First-principles data

AlPO4 (P21), (001) surface, 4.5 Å film by revPBE+D3(BJ) → CBM depth below vacuum 2.48 eV
rhombohedral PbCdSe2 (R-3m), (11-20) slab, d_slab = 8.3 Å by DFT (PBEsol) → CBM depth below vacuum 3.88 eV
hexagonal lanthanum oxysulfide (P-3m1), (11-20) slab, d_slab = 8.0 Å by DFT (PBEsol) → CBM depth below vacuum 1.73 eV
CaCl2, (001) film, about 10 Å thick, with Mg for the outermost Ca by DFT (PBEsol) → CBM depth below vacuum 2.54 eV
rock salt strontium telluride (Fm-3m), (001) slab, d_slab = 13.4 Å by SCAN → CBM depth below vacuum 2.46 eV [experiment: SrTe (Fm-3m): electron affinity = 2.4 eV (temperature dependence of conductivity and thermionic emission)]
trigonal ordered Si0.5Ge0.5 (P3m1), (11-20) slab, slab thickness 7.9 Å, H-passivated by hybrid DFT (HSE06) → CBM depth below vacuum 3.14 eV
2H-gallium arsenide, (10-10) slab, d_slab = 10.4 Å by optB88-vdW → CBM depth below vacuum 4.13 eV [experiment: GaAs (F-43m): electron affinity = 4.05 eV]
orthorhombic ordered Cd0.5Hg0.5Te (Pmn21), (100) slab, d_slab = 4.6 Å by PBEsol+D3 → CBM depth below vacuum 3.09 eV
HfO2 (P42/nmc), (100) surface, 5.3 Å film by DFT (r2SCAN) → CBM depth below vacuum 1.83 eV [experiment: HfO2 (phase not stated): electron affinity = 2.5 eV]
monoclinic ordered GaTe0.5Se0.5 (Cm), two-dimensional structure, number of layers: 4 by PBE+D3(BJ) (remark: doubtful) → CBM depth below vacuum 4.65 eV
brookite (titanium dioxide), (010) slab, d_slab = 9.3 Å by DFT (PBE) → CBM depth below vacuum 5.24 eV [experiment: TiO2 (phase not stated): electron affinity = 3.9 eV]
θ-aluminum oxide (C2/m), (100) slab, d_slab = 5.8 Å by DFT (PBEsol) → CBM depth below vacuum 2.94 eV [experiment: Al2O3 (amorphous): electron affinity = 3 eV]